Simulation summary

With PBEsol, we obtain for HfFe2 (space group Fd-3m) (remark: without LO-TO splitting) a highest phonon wavenumber at q = 0 (without LO–TO splitting) of 366 cm^-1. Calculations on cubic perovskite SrFeO3 (-1% biaxial strain in the (001) plane) with HSE06 yield a magnetization M of 0.8 μB/atom. Experiment gives unstrained SrFeO3 (Pm-3m) a saturation moment per atom of 0.7 μB (in a saturating field, 4 K, pulsed-field magnetization along [111]).